Compound & Symmetry & Case & Theory & Result & observed \\
\hline
SiI3At & Pmn21, orthorhombic & - & HSE06+D3 & lattice constant a 9.208 Å; lattice constant b 7.365 Å; lattice constant c 7.211 Å; density 4.202 g/cm³; mean distance to the nearest neighbour 2.453 Å; shortest distance from Si to its first shell of neighbours 2.433 Å & - \\
W3S2Se2Te2 & P3m1 & -3% biaxial strain in the (0001) plane & r2SCAN+D3(BJ) & lattice constant a 3.222 Å; lattice constant c 20.69 Å; density 9.182 g/cm³; mean distance to the nearest neighbour 2.539 Å; shortest distance from W to its first shell of neighbours 2.417 Å; longest distance from W to its first shell of neighbours 2.683 Å & - \\
C20H17ClN2O4 & P1, triclinic & - & rVV10 & lattice constant a 5.468 Å; lattice constant b 8.969 Å; lattice constant c 9.346 Å; density 1.503 g/cm³; mean distance to the nearest neighbour 1.172 Å; shortest distance from O to its first shell of neighbours 1.471 Å & a = 5.711, b = 9.011, c = 9.451 Å (single crystal, 296 K, single-crystal X-ray diffraction, on the paper's own axes) \\
Y2ScNi9 & R-3m, rhombohedral & at 3 GPa & PBEsol & lattice constant a 4.797 Å; lattice constant c 23.88 Å; density 7.860 g/cm³; mean distance to the nearest neighbour 2.480 Å; shortest distance from Ni to its first shell of neighbours 2.377 Å; longest distance from Ni to its first shell of neighbours 3.083 Å & - \\
Fe3Ir5 & P2/m, monoclinic & - & PBEsol & lattice constant a 5.258 Å; lattice constant b 3.748 Å; lattice constant c 5.259 Å; density 18.09 g/cm³; mean distance to the nearest neighbour 2.593 Å; β of the conventional cell 91.83 ° & - \\
Nb4VRh5 & P4/mmm, tetragonal & +1.5% biaxial strain in the (001) plane & r²SCAN & lattice constant a 2.873 Å; lattice constant c 18.71 Å; density 10.07 g/cm³; mean distance to the nearest neighbour 2.729 Å; shortest distance from V to its first shell of neighbours 2.594 Å; longest distance from V to its first shell of neighbours 2.873 Å & - \\
HfPdAg & I4mm, tetragonal & -1% uniaxial strain along [110] & r²SCAN & lattice constant a 3.450 Å; lattice constant c 8.776 Å; density 12.49 g/cm³; mean distance to the nearest neighbour 2.795 Å; shortest distance from Pd to its first shell of neighbours 2.768 Å; longest distance from Pd to its first shell of neighbours 3.055 Å & - \\
TiMo3N4 & P2/m & +1.5% biaxial strain in the (001) plane & r²SCAN & lattice constant a 5.007 Å; lattice constant b 2.901 Å; lattice constant c 5.579 Å; density 8.027 g/cm³; mean distance to the nearest neighbour 2.162 Å; shortest distance from Ti to its first shell of neighbours 2.146 Å & - \\